Simulation summary

ZrGeO4 (C2221) by DFT (PBEsol) -> mean atomic volume 25.6 A^3/atom [experiment: ZrGeO4 (I41/a): volume 10.41 Å³/atom (diffraction)]
RbAuC2 (rubidium gold carbide) (P4/mmm, No. 123) by r2SCAN meta-GGA -> mean atomic volume 26.2 A^3/atom